Simulation summary

Calculations on orthorhombic Co3GeSi2 in Cmmm, No. 65 (+2% (010) biaxial strain, out-of-plane dimension fixed) with PBEsol (remark: doubtful) yield a ΔE vs. the undeformed cell of 10.91 meV per atom.
Calculations on rhombohedral Pb4SeTe3 in R-3m, No. 166 ((0001) plane strained biaxially by -2.4%) with GFN1-xTB (tight binding) yield a ΔE vs. the undeformed cell of 8.109 meV per atom and a mean biaxial stress (tension positive) of -1.734 GPa.
Calculations on an isolated sheet of Ce2TeI2 with LDA yield an E_vac − EF of 4.0 eV.
With HSE06, we obtain for ilmenite sodium antimonate a calculated band gap of 4.5 eV. In experiments on NaSbO3 (R-3), the band gap is 3.6 eV (ilmenite).
With PBEsol, we obtain for hcp Ru in P63/mmc an electronic DOS in a window of about ±0.2 eV centered on the Fermi energy of 0.791 states/eV per atom, a mean Fermi velocity ⟨vF⟩ of 6.595 10⁵ m/s, a G_VRH of 220.7 GPa, a Hill Young's modulus EH of 547.2 GPa, an elastic constant C11 of 635.5 GPa and an elastic constant C12 of 200.2 GPa. In experiments on it, the shear modulus is 168.6 GPa, the Young's modulus is 414 GPa (hcp, 293 K, static), the C11 is 576.3 GPa (hexagonal, single crystal, 293 K, ultrasonic) and the C12 is 187.8 GPa (hcp, single crystal, 298 K, adiabatic).
Calculations on cubic Cs2LiBiBr6 in Fm-3m, No. 225 with GLLB-SC yield a calculated Eg^dir of 5.176 eV.
Calculations on trigonal KTlI2 in P-3m1, No. 164 with SevenNet-l3i5 (machine-learned potential) yield a formation energy of -1.2 eV atom⁻¹.
With LDA, we obtain for rutile germanium dioxide in P42/mnm, No. 136 a mean electronic dielectric constant ε∞ of 4.435 and a mean long-wavelength refractive index of 2.106. In the lab, it shows an electronic permittivity of 4.4 (along c) and a refractive index of 2.016 (crystalline, 6-coordinated Ge, at 589 nm, mean over crystal directions if anisotropic).
Calculations on trigonal ZrPt3S6Se2 in P3m1, No. 156 with PBEsol (remark: doubtful: it includes the strain energy of another functional's geometry) yield a formation energy of -0.7 eV atom⁻¹.
With PBEsol, we obtain for trigonal GaAl2PAs2 in P3m1, No. 156 (+2% (0001) biaxial strain, out-of-plane dimension fixed) a lowest Γ-point phonon frequency excluding acoustic modes (imaginary reported as negative) of 62.99 cm^-1.
With PBE, we obtain for hexagonal Li5Co9As7 in P-6, No. 174 a net spin moment of 0.0 μB per atom.
Calculations on cubic Au3La in Fm-3m, No. 225 with PET-MAD-S 1.6 (machine-learned potential) yield a formation energy of -0.7 eV atom⁻¹.
Calculations on tetragonal HZO in P-4m2, No. 115 (+0.8% axial strain in the [110] direction) with WC (remark: doubtful) yield an orientationally averaged effective hole mass (harmonic average) of 1.539 m_0.
With PBE+D3(BJ), we obtain for trigonal Ga8SeS7 in P3m1, No. 156 (under 0.5 GPa) a mean atomic volume of 22 Å³/atom.
Calculations on trigonal TiSn3S3Se5 in P3m1, No. 156 with PBE+D3(BJ) yield a formation energy of -0.6 eV atom⁻¹.
With PBE, we obtain for orthorhombic GeSiO3 in Amm2, No. 38 a mass density of 4.055 g/cm3, an average nearest-neighbour interatomic distance of 1.766 Å, a cell length a of 3.009 Å, a b-axis length of 5.839 Å, a unit-cell edge length c of 6.932 Å and an average Si-site bond length (6 nearest neighbors) of 2.123 Å.
Calculations on rhombohedral Li8PtO6 in R-3, No. 148 (under 5 GPa) with PBEsol yield a mean atomic volume of 8 Å³/atom.
With GFN1-xTB (tight binding), we obtain for hexagonal W3MoS8 in P-6m2, No. 187 (-2.25% (0001) biaxial strain, out-of-plane dimension fixed) a calculated band gap of 1.2 eV. Measurements on Mo0.25W0.75S2 (alloy, P63/mmc) find a band gap of 2.27 eV (1 layer, 300 K, scanning tunnelling spectroscopy).
Calculations on trigonal SiGe3 in P3m1, No. 156 ((0001) plane strained biaxially by -1.5%) with PBEsol0 yield a calculated Eg^dir of 1.913 eV.
Calculations on B2 MgAg with PBEsol yield a cell length a of 3.282 Å, a mass density of 6.208 g/cm3 and an average nearest-neighbour interatomic distance of 2.842 Å. When it is measured, a = 3.32 Å (B2) and the density is 6.042 g/cm³ (single crystal, 298 K).
With PBEsol, we obtain for trigonal Ti3Nb3C4 in P-3m1, No. 164 a mean atomic volume of 13 Å³/atom.
Calculations on tetragonal Ba3Zr2Te7 in I4/mmm, No. 139 with PBE yield an electronic DOS in a window of about ±0.4 eV centered on the Fermi energy of 0.206 states/eV per atom.
Calculations on GaAlO3 in R32 (+0.5% biaxial strain in the (0001) plane) with HSE06@PBE yield a calculated band gap of 5.7 eV. Experiment gives GaAlO3 (alloy, R-3c) a band gap of 6.45 eV (film, XPS energy-loss onset).
Calculations on hexagonal germanium carbide in P63/mmc, No. 194 (initialized in the P63/mmc phase) with r²SCAN+D3(BJ) yield a mean atomic volume of 18 Å³/atom.